{"compound": "face-centered cubic palladium (001)", "system": "3.9 Å film", "observed": "Pd (fcc, Fm-3m): mean surface energy = 2.1 J/m²", "method": "PW91", "remark": "doubtful: it includes the strain energy of another functional's geometry", "E_surf [J m⁻²]": 1.5}
{"compound": "Hg6S3Se2Te", "space_group": "P3m1, No. 156", "system": "point defect S_Se (q = 0) (site 1 of 2), 36-atom cell, from the pure elements", "method": "PET-OMAD-S+D3(BJ) (machine-learned potential)", "energy of formation [eV]": -0.2}
{"compound": "Ni2CdO4", "space_group": "I4_1/a, No. 88", "method": "DFT (PBE)", "total magnetic moment per atom [Bohr magnetons per atom]": 0.3}
{"compound": "potassium tetrachloropalladate", "space_group": "P4/mmm, No. 123", "system": "point defect Vac_Pd (q = 0), under +0.75% of biaxial strain in the (001) plane, 28-atom cell", "method": "r2SCAN meta-GGA", "total spin magnetic moment of the cell [μ_B]": 2, "maximum atom-resolved spin moment [μ_B]": 0.229}
{"compound": "Si2CN4", "space_group": "Aea2", "system": "(100) surface, 5.5 Å film", "method": "optB88-vdW", "electron affinity (EA) [eV]": 3.0}
{"compound": "B20 CoSi", "space_group": "P213", "system": "Ge substituting for Si, 1 in 16", "method": "LAK", "remark": "doubtful: it includes the strain energy of another functional's geometry", "substitution energy E_sub [eV]": 1.0}
{"compound": "β-iron monoboride (001)", "space_group": "Pnma, No. 62", "system": "4.0 Å film", "observed": "FeB (Pnma): work function = 3.6 eV", "method": "DFT (PBEsol)", "electron work function [eV]": 4.7}
{"compound": "Y5Ir3", "space_group": "P4/ncc, No. 130", "system": "point defect La_Y (10-fold site), 1 in 20", "method": "DFT (PBE)", "DOS within ~0.4 eV of E_F [states/eV per atom]": 0.684}
{"compound": "Nb2CN", "space_group": "P-3m1, No. 164", "system": "point defect B_i (q = 0), 48-atom cell", "method": "DFT (PBEsol)", "DOS within ~0.4 eV of E_F [states/eV per atom]": 0.359}
{"compound": "In3GaSe3S", "space_group": "P3m1", "system": "under -1.6% of biaxial strain in the (0001) plane (on the ordered crystal's own axes)", "method": "PBE+D3(BJ)", "lattice parameter along the a axis [Å]": 3.863, "c-axis lattice parameter [Å]": 16.49}
{"compound": "Mg3H4O5", "space_group": "P-3m1, No. 164", "system": "point defect Vac_H (q = 0) (site 1 of 2), 48-atom cell", "method": "PBEsol+D3", "total spin magnetic moment of the cell [μ_B]": 1, "maximum atom-resolved spin moment [μ_B]": 0.608}
{"compound": "InAlN2 (11-20)", "space_group": "R-3m, No. 166", "system": "9.2 Å film", "method": "DFT-LDA", "remark": "doubtful: it includes the strain energy of another functional's geometry", "E_surf [J m⁻²]": 2.1}
{"compound": "Al2AsSb", "space_group": "R3m, No. 160", "method": "DFT (PBE)", "lattice parameter along the a axis [Å]": 4.231, "c-axis lattice parameter [Å]": 20.76}
{"compound": "Ga2AlAsSb2", "space_group": "P3m1, No. 156", "method": "r2SCAN meta-GGA", "lattice parameter along the a axis [Å]": 4.249, "c-axis lattice parameter [Å]": 10.38, "density [g/cm^3]": 4.962, "nearest-neighbor distance averaged over all atoms [Å]": 2.559, "min. internuclear distance [Å]": 2.460}
{"compound": "PbGe2SiO8", "space_group": "C2, No. 5", "system": "point defect N_O (site 4 of 4), 6.25% N", "method": "HSE06@PBE", "remark": "doubtful", "calculated largest energy gap near the Fermi level [eV]": 2.852}
{"compound": "Y2Sc2InN5", "space_group": "Cm, No. 8", "system": "point defect Vac_Y (q = 0) (site 2 of 2), 30-atom cell, from the pure elements", "method": "DFT (PBEsol)", "energy of formation [eV]": 9.0}
{"compound": "Hf4AuZn (100)", "space_group": "C2/m, No. 12", "system": "17.0 Å film", "method": "PET-OMat-S (machine-learned potential)", "E_surf [J m⁻²]": 2.2}
{"compound": "SrInSn", "space_group": "P6_3/mmc, No. 194", "method": "PET-MAD-S 1.6 (machine-learned potential)", "formation energy from the elements [eV per atom]": -0.6}
{"compound": "Ga2PAs", "space_group": "P3m1, No. 156", "observed": "Ga2PAs (alloy, F-43m): band gap = 2.0 eV (300 K)", "method": "DFT (PBE)", "calculated largest energy gap near the Fermi level [eV]": 0.699, "calculated energy gap between occupied and unoccupied states [eV]": 0.699}
{"compound": "PtCoSi4", "space_group": "R-3m, No. 166", "method": "DFT (PBEsol)", "atomic volume [Å³/atom]": 14}
{"compound": "SnSiO4", "space_group": "P-421m", "system": "neutral Sn-on-Si antisite, 24-atom cell", "method": "PBEsol+D3", "calculated largest energy gap near the Fermi level [eV]": 2.258, "calculated energy gap between occupied and unoccupied states [eV]": 2.258}
{"compound": "gamma-tin(II) fluoride (001)", "system": "10.2 Å film", "method": "HSE06 hybrid DFT", "calculated bandgap [eV]": 3.9}
{"compound": "LiInTaNbN4", "space_group": "F222, No. 22", "method": "DFT (PBE)", "atomic volume [Å³/atom]": 11}
{"compound": "TaNbP2O10", "space_group": "P4mm, No. 99", "system": "point defect Vac_O (q = 0) (site 3 of 4), 28-atom cell", "method": "DFT-LDA", "remark": "doubtful: the moment doesn't fit the electron count, so bands are partly filled on this k-mesh", "total spin magnetic moment of the cell [μ_B]": 1.199, "maximum atom-resolved spin moment [μ_B]": 0.583}
{"compound": "VNbC2 (11-20)", "space_group": "P-6m2, No. 187", "system": "6.1 Å film", "method": "DFT (PBEsol)", "electron work function [eV]": 3.8}
{"compound": "Sn3Ge5", "space_group": "R3, No. 146", "system": "point defect Si_Ge (next to 4 Ge), 1 in 20", "method": "DFT (PBE)", "DOS within ~0.4 eV of E_F [states/eV per atom]": 0.365}
{"compound": "Sb2As2Se3Te3", "space_group": "Cm, No. 8", "system": "point defect Vac_Te (q = 0) (site 2 of 3), 30-atom cell, from the pure elements", "method": "DFT-LDA", "remark": "doubtful: it includes the strain energy of another functional's geometry", "energy of formation [eV]": 1.4}
{"compound": "rock-salt gadolinium mononitride (001)", "system": "19.7 Å film", "method": "DFT (PBE)", "remark": "doubtful", "DOS within ~0.2 eV of E_F [states/eV per atom]": 0.031, "spin polarization near the Fermi level [%]": 81.26}
{"compound": "Ta3NbS8", "space_group": "Pmm2", "system": "Cl substituting for S (site 1 of 4), 1 in 16", "method": "PBE+D3(BJ)", "substitution energy E_sub [eV]": -0.6}
{"compound": "zircon-type hafnium orthosilicate (110)", "system": "9.3 Å film", "method": "MACE-MPA-0 (machine-learned potential)", "E_surf [J m⁻²]": 1.2}
{"compound": "CdZnSe2 (11-20)", "space_group": "R3m, No. 160", "system": "4.1 Å film", "observed": "bulk CdZnSe2 (alloy, F-43m): band gap = 2.1 eV (experimental value quoted from Adachi's 2009 compilation)", "method": "HSE06@PBE", "calculated bandgap [eV]": 3.0}
{"compound": "TaVNb2Se10", "space_group": "Pm", "method": "DFT (PBEsol)", "Ta–neighbour distance averaged over the 5 closest atoms [Å]": 2.474, "V–neighbour distance averaged over the 5 closest atoms [Å]": 2.363}